DFT results

Crystal  Space group  System  Functional  Remark  Result  measured
Mg3ZnIn  C2/m  (110) surface, 8.1 Å film  DFT (PBEsol)  -  surface energy 0.8 J/m²  -
In7VSe8  P-6m2  near configuration  r²SCAN0  doubtful  calculated widest gap near the Fermi level 1.750 eV  -
Ga2Cs2As2O(110) surface  C2/m  thickness t = 11.4 Å  HISS+SOC  -  ionization potential 3.4 eV  -
tantalum pentoxide (Ta2O5)  C2/m  -  MACE-MPA-0 (machine-learned potential)  -  volume 19 Å³ per atom  Ta2O5 (Pmmm): volume = 12.73 Å³/atom (diffraction)
MoCrF6  R-3  molybdenum-site vanadium, 1 out of 4  DFT (r2SCAN)  -  net spin moment of the cell 23 μB; largest spin moment on one atom 2.632 μB  -
BiCaBS4  C2/m  two-dimensional (2D) nanosheet, 1 monolayer  HISS+SOC  doubtful  hole mass (harmonic mean over directions) 0.550 m_e  -
WAs  Pnma  -  DFT (r2SCAN)  -  volume 16 Å³ per atom  -
half-Heusler ZrIrAs  F-43m  (110) surface, 17.2 Å film  DFT (r2SCAN)  -  surface energy 1.8 J/m²  -
Nb2Ta3Hf2C7  I4mm  N_C center (site 6 of 7), 7.14% N doping  r²SCAN+SOC  -  density of states within about 0.4 eV of the Fermi level 0.284 states/eV per atom  -
RhAuGeSeS3  C2/m  -  hybrid DFT (HSE06)  -  energy of mixing from AuRhGeS4 and AuRhGeSe4 in the Imma structure 9.669 meV/atom  -
PtHgCl6  C2/m  two-dimensional (2D) nanosheet, 3-layer-thick film  vdW-DF2  -  calculated smallest direct gap 1.251 eV  -
Zn5SSe2Te2  I-4m2  (100) surface, 4.1 Å film  hybrid DFT (HSE06)  -  ionization potential 5.7 eV  -
YFrS2  R-3m  -  hybrid DFT (HSE06)  -  lattice constant a 4.105 Å; lattice constant c 24.51 Å; density 5.237 g/cm³; mean distance to the nearest neighbour 2.970 Å; mean distance from Y to its 6 nearest neighbours 2.778 Å  -
Ga2TeSe  Pnma  sheet, 2 layers  TASK  -  hole mass (harmonic mean over directions) 2.908 m_e  -
BaIrAs2  Cmcm  (001) surface, 9.0 Å film  DFT (r2SCAN)  -  work function 3.3 eV  -
ZnCaBa  -  film with its surfaces parallel to the (100) planes, thickness ≈ 14 Å, indices referred to the ordered cell  vdW-DF3-opt2  -  work function 3.0 eV  -
FeBa3O4  R-3c  Al_Fe center, 1 out of 4  DFT (PBEsol)  doubtful  net spin moment of the cell 11 μB  -
Al6ZrSc2  P6/mmm  -  r²SCAN+D3(BJ)  -  density of states within about 0.4 eV of the Fermi level 0.339 states/eV per atom  -
MoTiSi  Pnma  Pt_Mo center, 1 out of 8  DFT (PBEsol)  -  density of states within about 0.4 eV of the Fermi level 0.595 states/eV per atom  -
AlZn3Ca  I4mm  -  DFT (r2SCAN)  -  energy of formation -0.2 eV per atom  -
AlMn2Cr  P4/mmm  Ga_Al center, 25% Ga doping  BEEF-vdW  doubtful  density of states within about 0.4 eV of the Fermi level 1.125 states/eV per atom; spin polarisation near the Fermi level -28.75 %; net spin moment of the cell 13.78 μB; largest spin moment on one atom 3.048 μB  -
Sr2AgB2S6  C2/m  -  TM  -  density of states within about 0.4 eV of the Fermi level 0.134 states/eV per atom  -
Mn2Rh3Sb  P-3m1  -  DFT (r2SCAN)  -  transverse speed of sound in a polycrystal 2.805 km/s; elastic Debye temperature 379.0 K  -
TiZr2N2  C2/m  -  optB88-vdW  -  calculated band gap 0.0 eV  -
Zn2Rh2Mg(100) surface  P4/mbm  thickness t = 10.3 Å  DFT (r2SCAN)  -  surface energy 1.7 J/m²  -
A-type terbium(III) oxide(0001) surface  -  thickness t = 5.8 Å  rMS-RPBEl  -  calculated band gap 0.0 eV  bulk Tb2O3 (Ia-3): band gap = 3.8 eV (optical edge)
VSn2PtS7Te  Cm  -  DFT (r2SCAN)  -  density 5.004 g/cm³; mean distance to the nearest neighbour 2.440 Å; lattice constant a 12.35 Å; lattice constant b 7.731 Å; lattice constant c 6.869 Å; β of the conventional cell 122.3 °  -
VZnO3(100) surface  Pnma  thickness t = 10.2 Å  DFT (r2SCAN)  -  mean distance to the nearest neighbour 1.854 Å; distance between the film's outermost nuclei 9.800 Å; shortest distance between two atoms 1.707 Å  -
AgZnVO4  I-4  (100) surface, 12.6 Å film  PBEsol+U  -  electron affinity 4.5 eV  -
Ga4Rh5Fe  P4/mmm  -  DFT (PBEsol)  -  net moment 0.4 μB per atom  -
Al2Mg2CaN4  Cm  -  PET-OMat-S (machine-learned potential)  -  energy of formation -1.1 eV per atom  -
Mg2Si2P3As  C2  -  hybrid DFT (HSE06)  -  calculated widest gap near the Fermi level 1.952 eV; calculated gap between filled and empty levels 1.952 eV  -